The (010) surface of Mg2Cd2S3Se (Cm) (4.1 Å film) was studied in LDA, where its ionisation energy equals 6.44 eV.
The (010) face of Ba2ZnSn intermetallic (P2_1/m) (thickness t = 9.6 Å) was studied in PBEsol, where its ionisation energy equals 1.60 eV.
a zinc aluminum selenide(101) slab (I-42m) (thickness t = 9.7 Å) was studied in LDA, where its ionisation energy equals 6.16 eV.
A sheet of ZrSe2 (P-6m2) (3 layers) was studied in rev-vdW-DF2 (remark: doubtful), where its ionisation energy equals 5.77 eV. Experimentally, ZrSe2 (P-3m1) has an ionisation energy of 6.12 eV (single crystal, (001) face, photoemission).
The (010) surface of Ba2AuN2 (C2/c) (8.5 Å film) was studied in HSE06 (remark: doubtful: this k-mesh is coarse for a metal), where its ionisation energy equals 1.93 eV.
Within PBEsol+SOC, a sheet of CrCl3 is found to have an ionisation energy of 6.48 eV.
Within r2SCAN+D3(BJ), an ultrathin sheet of Li2TeCl6 (P-31m) (N = 2 layers) is found to have an ionisation energy of 7.50 eV.
a strontium hexafluorotitanate(11-20) slab (R-3m) (thickness t = 7.2 Å) was studied in r²SCAN, where its ionisation energy equals 9.93 eV.
The (010) face of potassium tetrafluoromanganate(III) (P2_1/c) (thickness t = 11.5 Å) was studied in HSE06, where its ionisation energy equals 7.44 eV.
Within PBEsol, a NaSO4(001) slab (P-1) (thickness t = 17.3 Å) is found to have an ionisation energy of 7.23 eV.
The (111) surface of Rb2PdF6 (Fm-3m) (19.8 Å film) was studied in BEEF-vdW, where its ionisation energy equals 7.29 eV.
Within OFR2, a GaAlNP(110) slab (Pmc2_1) (thickness t = 15.2 Å) is found to have an ionisation energy of 5.15 eV.
Within EV93, an Ag2SiTe3(010) slab (P2_1/c) (thickness t = 10.9 Å) is found to have an ionisation energy of 4.61 eV.
a bismuth pyrotitanate(110) slab (C2/m) (thickness t = 5.6 Å) was studied in r²SCAN, where its ionisation energy equals 6.92 eV.
An ultrathin sheet of HfPt4S4Se6 (Cm) (1L) was studied in r2SCAN+D3(BJ)-ATM+SOC, where its ionisation energy equals 5.46 eV.
Within HISS, a CrAsTe(001) slab (P2_13) (thickness t = 12.5 Å) is found to have an ionisation energy of 5.51 eV.
The (11-20) face of La2RuAlO6 (lanthanum ruthenium aluminum oxide) (R-3) (thickness t = 11.1 Å) was studied in r2SCAN+D3(BJ)-ATM, where its ionisation energy equals 4.33 eV.
Within r²SCAN, the (001) face of Ca3CrN3 (calcium chromium nitride) (Cmcm) (thickness t = 7.5 Å) (remark: doubtful: the cells may be in different spin or electronic states, so their differences needn't come from the stated change) is found to have an ionisation energy of 3.15 eV.
A sheet of ZrBrCl (P21/m) (1 layer) was studied in r2SCAN+D3(BJ), where its ionisation energy equals 4.64 eV.
a calcium metagermanate perovskite(001) slab (Pnma) (thickness t = 5.3 Å) was studied in vdW-DF, where its ionisation energy equals 4.98 eV.
Within GAM, a CuIn2AsTe2(100) slab (I-4m2) (thickness t = 8.7 Å) is found to have an ionisation energy of 4.22 eV.
The (010) surface of AgInHfS3 (Cmcm) (15.0 Å film) was studied in PBEsol, where its ionisation energy equals 4.96 eV.
Within HSEsol, the (100) surface of GaAl4PAs4 (Imm2) (8.0 Å film) is found to have an ionisation energy of 5.89 eV.
Within vdW-DF-C09, an ultrathin sheet of PH4I (P4/nmm) (N = 2 layers) is found to have an ionisation energy of 6.57 eV.